Calculated properties

Ag2ScSn in P4/mmm by DFT (LDA) → E_f -0.34 eV atom⁻¹
RuLa in Pm-3m by hybrid DFT (HSE06) → cell volume per atom 22.3 A^3/atom
HfCdAs2 in R-3m, in the MgHfAs2 lattice by BEEF-vdW → electronic density of states near the Fermi level (within about 0.2 eV) 0.255 states/eV per atom, mean magnitude of the group velocity on the Fermi surface 5.409 10⁵ m/s
SrCa5O6 in C2/m, -1.5% biaxial strain in the (001) plane, other dimensions held by HISS → calculated band gap 6.03 eV
Ca2SrTe3 in P-3m1 by MACE-MPA-0+D3(BJ) (machine-learned potential) → Hill shear modulus 25.90 GPa, Young's modulus (Voigt–Reuss–Hill average) 63.45 GPa, stiffness matrix element C11 70.59 GPa, stiffness matrix element C12 18.46 GPa, stiffness matrix element C13 26.03 GPa, stiffness matrix element C33 63.93 GPa
PbSrBa2Se4 in P2/m, (001) plane strained biaxially by +0.75% by DFT (r2SCAN) (remark: without LO-TO splitting) → maximum zone-center phonon frequency (no LO-TO splitting) 142 1/cm
hexagonal diamond Si, (0001) plane strained biaxially by -0.75% by EDIP (force field) (remark: without LO-TO splitting) → maximum zone-center phonon frequency (no LO-TO splitting) 628 1/cm [observed: unstrained Si (4-layer polytype, P63/mmc): highest zone-centre phonon = 516 cm⁻¹ (powder, Raman at room temperature)]
C54 Al2Ru, (001) plane strained biaxially by -2% by rSCAN (remark: doubtful: the gap is so narrow that the bands may be crossed or inverted) → calculated lowest direct bandgap 1.371 eV
Ta2S5 in C2/m by HISS+SOC → calculated band gap 0.59 eV
SrBaGe in F-43m by HSE12 → calculated band gap 0.73 eV
ordered Na0.5Li1.5O in Pn-3m by DFT (LDA) → bulk elastic modulus 79 GPa
ZnNiRuSc in Pmmm by DFT (LDA) → E_f -0.40 eV atom⁻¹
AlWNb in Imma by hybrid DFT (HSE06) → electronic density of states near the Fermi level (within about 0.4 eV) 0.475 states/eV per atom, Γ-point frequency of the computational cell's topmost phonon branch 534.6 1/cm
HgRbF in P4/nmm by DFT-PBEsol → E_f -1.68 eV atom⁻¹
AuCsS in Cmcm by DFT (r2SCAN) → cell volume per atom 34.1 A^3/atom
La3YB4S12 in Pm by DFT (r2SCAN) → average distance from the B site to its 6 nearest neighbors 2.563 Å
ordered Ti2Ni2InSb0.5As0.5 in I-4 by DFT-PBEsol → bulk elastic modulus 140 GPa
ZnPtTaLi in F-43m by MVS → directional harmonic mean hole mass ⟨1/m_h*⟩⁻¹ 0.382 m0
RhCa2 in I4/mmm by SevenNet-0 (machine-learned potential) (remark: doubtful: it relaxed to a cell whose proportions differ from the given one's by over 8%) → Hill shear modulus 18.96 GPa, Young's modulus (Voigt–Reuss–Hill average) 48.91 GPa, stiffness matrix element C11 76.30 GPa, stiffness matrix element C12 41.10 GPa, stiffness matrix element C13 25.44 GPa, stiffness matrix element C33 40.36 GPa
In3PSb2 in P3m1 by DFT (LDA) → electronic density of states near the Fermi level (within about 0.2 eV) 0.063 states/eV per atom
AlIn2P2As in P-3m1 by DFT (r2SCAN) (remark: without LO-TO splitting) → maximum zone-center phonon frequency (no LO-TO splitting) 274 1/cm
LuScCs2S4 in P-3m1 by r2SCAN+D3(BJ)-ATM → average electron effective mass 0.61 m0
MoCu2Al in P4mm by MACE-MPA-0 (machine-learned potential) (remark: without LO-TO splitting) → maximum zone-center phonon frequency (no LO-TO splitting) 274 1/cm
ordered Sr0.5Ca0.5Rh2Sn2 in Cmmm, [001] axis strained uniaxially by -1.5% by PET-OMAD-S (machine-learned potential) → cell volume per atom 21.4 A^3/atom